## AgSb (Amm2)
r2SCAN results
density: 7.973 g/cm^3
average nearest-neighbor distance: 2.874 Å
unit cell dimension a: 3.193 Å
unit-cell parameter b: 13.72 Å
c: 6.550 Å
average Sb-site bond length (7 nearest neighbors): 3.044 Å

## MgGaAlO4 (R3m)
PBEsol results
E_form: -2.5 eV/atom

## Ga5InTe3Se3 (Cm), uniaxially strained by -1% along [010]
HSE06+D3(BJ) results
average volume per atom: 27 Å³ per atom

## SrPd4In (F-43m)
rSCAN results
E_form: -0.5 eV/atom

## InGaMgO4 (Imma)
PET-OMat-S (machine-learned potential) results
arithmetic mean of the Voigt and Reuss shear moduli: 60.79 GPa
Young's modulus (Voigt–Reuss–Hill average): 159.2 GPa
isotropic Poisson ratio (VRH): 0.310
longitudinal wave velocity of the polycrystalline aggregate: 6.410 km s⁻¹
transverse sound velocity v_t of the polycrystalline aggregate: 3.364 km s⁻¹
elastic Debye temperature θ_D: 488.6 K

## Zr3N4 (R-3m)
PET-OMat-S (machine-learned potential) results
average volume per atom: 12 Å³ per atom
measured: Zr3N4 (I-43d): volume 10.94 Å³/atom (diffraction)

## Pb4Se2STe (Cmmm)
SevenNet-l3i5 (machine-learned potential) results
average volume per atom: 31 Å³ per atom

## CsRbAuBr (F-43m)
HSE06 results
calculated energy band gap: 3.7 eV